{"compound": "ZrTe2 (zirconium(IV) telluride)", "space_group": "P-3m1, No. 164", "system": "on the lattice of PtTe2", "method": "PBE+D3(BJ)", "(ρλ)_c [10⁻¹⁶ Ω m²]": 33.61}
{"compound": "Mg3Ag4In", "space_group": "R-3m, No. 166", "system": "+0.5% biaxial strain in the (0001) plane", "method": "DFT (PBEsol)", "average volume per atom [A^3/atom]": 18}
{"compound": "ZnHgSSe", "space_group": "P3m1, No. 156", "method": "GW (G0W0 from PBE)", "theoretical band gap [eV]": 0.8}
{"compound": "wurtzite indium monoantimonide", "system": "-1% biaxial strain in the (0001) plane", "method": "AM05", "remark": "without LO-TO splitting", "highest phonon wavenumber at q = 0 (without LO–TO splitting) [cm^-1]": 182, "observed": "unstrained InSb (zinc blende, F-43m): highest zone-centre phonon = 180 cm⁻¹ (Raman spectroscopy)"}